| Crystal | Symmetry | Functional | V/N [A^3/atom] | experiment |
|---|---|---|---|---|
| AgIn2 | #139 | GGA-PBE | 23 | AgIn2 (I4/mcm): volume 22.17 Å³/atom (diffraction) |